At the r2SCAN meta-GGA level, a neutral Pd vacancy (14-fold site) in Al2Pd3 in I4/mmm (25-atom cell, Al-rich) shows a formation energy of 0.31 eV.
At the DFT (PBEsol) level, a Nb(Ti) center in TiAl2 in Cmmm (1 in 12) shows a substitution energy of 0.20 eV.
According to r2SCAN+rVV10, ScSb3Se2Te4 in Pm (remark: doubtful) has an electron effective mass of 0.30 electron masses.
According to MACE-MPA-0 (machine-learned potential), MoCrSiGe in P21 (remark: without LO-TO splitting) has a highest zone-center phonon of 373 cm⁻¹.
At the DFT (PBEsol) level, the (100) surface of Si3CGe2 in Imm2 (7.2 Å film) shows a surface energy of 1.15 J/m².
According to PBE+D3(BJ), Re3MoS3Se2Te3 in Cm has a density of 8.811 g/cm³, a mean distance to the nearest neighbour of 2.494 Å, a lattice constant a of 26.72 Å, a lattice constant b of 3.198 Å, a lattice constant c of 5.782 Å and a β of the conventional cell of 99.85 °.
At the PET-MAD-S 1.6 (machine-learned potential) level, VTaNbC3 in Imm2 shows a bulk modulus of 235 GPa.
At the DFT (PBE) level, an In(Al) (q = 0) center in InAlO3 in R32 (40-atom cell, from the pure elements) shows a formation energy of 3.76 eV.
At the rigid-ion Morse (force field) level, TiGe2O6 in C2 shows a volume of 17.6 Å³ per atom.
According to r2SCAN meta-GGA, an O(i) (q = 0) center in Ta2NbN3 in P-62c (36-atom cell, from the pure elements) (remark: doubtful: it includes the strain energy of another functional's geometry) has a formation energy of -2.09 eV.
At the DFT (PBE) level, a Na(Al) (q = 0) center in alpha-NaAlO2 (under +1.2% of biaxial strain in the (0001) plane (on the ordered crystal's own axes), 28-atom cell) shows a mean outward shift of the defect site's first shell of neighbours of 0.217 Å and a largest shift of a host atom of 0.227 Å.
At the DFT-LDA level, the Au3AgIn(11-20) surface in P3m1 (4.6 Å film) shows a work function of 5.02 eV.
According to r2SCAN+D3(BJ), a neutral As vacancy (site 5 of 5) in Ga6PAs5 in P3m1 (36-atom cell) (remark: doubtful: the moment doesn't fit the electron count, so bands are partly filled on this k-mesh) has a net spin moment of the cell of 0.500 μB and a largest spin moment on one atom of 0.052 μB.
At the DFT (PBE) level, In3Ga4AlP8 in Pm shows a lattice constant a of 6.964 Å, a lattice constant b of 4.008 Å and a lattice constant c of 13.29 Å.
According to PBE+D3(BJ), WV2MoO10 in P-4 has a volume of 13.5 Å³ per atom.
At the DFT-LDA level, the (0001) surface of hcp Sc in P63/mmc (5.1 Å film) shows a density of states within about 0.2 eV of the Fermi level of 2.765 states/eV per atom.
According to DFT (PBE), O substituting for N (next to 2 Hf and 4 Ti) in HfTi4N5 in C2/m (1 in 15) has a substitution energy of -1.61 eV.
According to HSE03, a neutral Y-on-Sc antisite in ScGaYAlN4 in Pm (32-atom cell) has a calculated widest gap near the Fermi level of 2.677 eV and a calculated gap between filled and empty levels of 2.677 eV.
According to DFT (PBEsol), MnP-type CrP has a lattice constant a of 5.280 Å, a lattice constant b of 3.018 Å, a lattice constant c of 5.890 Å, a density of 5.872 g/cm³, a mean distance to the nearest neighbour of 2.283 Å and a shortest distance between two atoms of 2.283 Å. When it is measured, a = 5.36, b = 3.11, c = 6.02 Å (on the paper's own axes) and the density is 5.49 g/cm³ (X-ray).
According to MACE-MPA-0 (machine-learned potential), the (110) surface of PtCuO2 in Pmna (8.2 Å film) has a surface energy of 1.07 J/m².
According to LAK, ZrSi4GeN8 in I-4 has an electron effective mass of 0.47 electron masses.
According to DFT (PBEsol), wurtzite InSb in P63mc has a volume of 34.7 Å³ per atom. In the lab, InSb (F-43m) shows a volume of 33.98 Å³/atom (diffraction).
At the MACE-MPA-0 (machine-learned potential) level, SnGe4SiN8 in C2/m shows a shear modulus (Hill average) of 135.7 GPa, a Young's modulus (Hill average) of 330.6 GPa, a Poisson's ratio (Hill average) of 0.218 and a Vickers hardness (empirical estimate) of 20.49 GPa.
At the DFT (PBE) level, the AlB2P2As(11-20) surface in P3m1 (3.5 Å film) shows a surface energy of 0.63 J/m².